orthorhombic BN (space group Fmm2, orthorhombic), 2D form, N = 4 layers
functional: rev-vdW-DF2
cleavage energy: 0.4 J/m²

orthorhombic HfMoAs<sub>2</sub> (space group Imm2, orthorhombic), (010) facet, 7.1 Å thick layer
functional: r2SCAN
remark: doubtful: it includes the strain energy of another functional's geometry
surface energy: 1.8 J/m²

monoclinic SnPtSSe<sub>3</sub> (space group Pm, monoclinic)
functional: LDA
remark: doubtful: it includes the strain energy of another functional's geometry
formation energy: -0.4 eV per atom

orthorhombic W<sub>2</sub>CoB<sub>2</sub> (space group Immm, orthorhombic), (100) facet, 7.9 Å thick layer
functional: PBEsol
mean distance to the nearest neighbour: 2.054 Å
distance between the film's outermost nuclei: 6.322 Å
shortest distance between two atoms: 1.639 Å

Mg6SnPbO2 (space group I4/mmm), S substituting for O, 1 in 6
functional: r2SCAN+rVV10
remark: doubtful: it includes the strain energy of another functional's geometry
substitution energy: 3.1 eV

cubic Cs<sub>2</sub>GeI<sub>6</sub> (space group Fm-3m, cubic), (111) facet, 6.5 Å thick layer
functional: HSE06+D3(BJ)
ionization energy: 6.2 eV

monoclinic PtNiGeSi (space group P2<sub>1</sub>/m, monoclinic), (010) facet, 7.2 Å thick layer
functional: PBEsol
work function: 4.8 eV

tetragonal CoAgAl<sub>2</sub> (space group P4/mmm, tetragonal), (110) facet, 4.0 Å thick layer
functional: LDA
density of states within about 0.2 eV of the Fermi level: 0.723 states/eV per atom
largest spin moment on one atom: 0.125 μB

monoclinic CrFe<sub>4</sub> (space group C2/m, monoclinic)
functional: PBEsol
density of states within about 0.2 eV of the Fermi level: 0.947 states/eV per atom
spin polarisation near the Fermi level: 27.03 %
largest spin moment on one atom: 2.125 μB

Na2Au2PbGe (space group Cm)
functional: r2SCAN
remark: doubtful: it includes the strain energy of another functional's geometry
formation energy: -0.3 eV per atom

tetragonal Ba<sub>2</sub>CaWO<sub>6</sub> (space group I4/m, tetragonal)
functional: PBE
volume: 15 Å³ per atom
expt.: volume = 14.76 Å³/atom (diffraction)

monoclinic BaNCSCl (space group P2<sub>1</sub>/m, monoclinic)
functional: rev-vdW-DF2
volume: 23 Å³ per atom
expt.: volume = 23.32 Å³/atom (diffraction)

Al2O3 (space group R3m), P substituting for O (site 2 of 3), 1 in 21
functional: MACE-MPA-0 (machine-learned potential)
substitution energy: 8.8 eV

monoclinic Ga<sub>7</sub>AlAs<sub>8</sub> (space group Cm, monoclinic), neutral gallium vacancy (site 1 of 5), 32-atom cell, chemical potentials of the pure elements
functional: MACE-MPA-0 (machine-learned potential)
formation energy: 2.5 eV

Bi-I, (0001) facet, 11.6 Å thick layer
functional: PBEsol
remark: doubtful
work function: 4.2 eV
expt.: Bi (A7, R-3m): work function = 4.36 eV (photoelectric)

monoclinic WMoSi<sub>4</sub> (space group P2<sub>1</sub>/m, monoclinic)
functional: PET-OMat-S (machine-learned potential)
shear modulus (Hill average): 160.3 GPa
Young's modulus (Hill average): 382.9 GPa
Poisson's ratio (Hill average): 0.194
longitudinal speed of sound in a polycrystal: 7.282 km/s
transverse speed of sound in a polycrystal: 4.486 km/s
elastic Debye temperature: 616.9 K

cubic RbCdF<sub>3</sub> (space group Pm-3m, cubic), neutral cadmium vacancy, 40-atom cell, chemical potentials of the pure elements
functional: PBEsol
remark: doubtful: it includes the strain energy of another functional's geometry
formation energy: 6.4 eV

KLaZrSnO6 (space group I4/mmm)
functional: PBE
remark: doubtful
hole mass (harmonic mean over directions): 1.570 m_e

AuGa (space group Pnma), (010) surface, 3.7 Å film
functional: PBE
remark: doubtful
density of states within about 0.2 eV of the Fermi level: 0.344 states/eV per atom

ScInAlN3 (space group Imm2), (010) surface, 4.5 Å film
functional: WC
computed smallest direct gap: 1.352 eV

hexagonal NbP (space group P-6m2, hexagonal), (11-20) facet, 4.9 Å thick layer
functional: MS2
work function: 4.4 eV

triclinic KNaBaSnO<sub>4</sub> (space group P-1, triclinic)
functional: PBEsol
density: 4.782 g/cm³
mean distance to the nearest neighbour: 2.256 Å
lattice constant a: 6.229 Å
lattice constant b: 6.848 Å
lattice constant c: 7.370 Å
mean distance from K to its 5 nearest neighbours: 2.634 Å

trigonal CaAl<sub>2</sub>Ge<sub>2</sub> (space group P-3m1, trigonal), (10-11) facet, 13.0 Å thick layer
functional: PBE
work function: 4.2 eV

trigonal In<sub>2</sub>AlP<sub>3</sub> (space group P3m1, trigonal), neutral fluorine at an interstitial site, 24-atom supercell
functional: PBE
largest shift of a host atom: 0.329 Å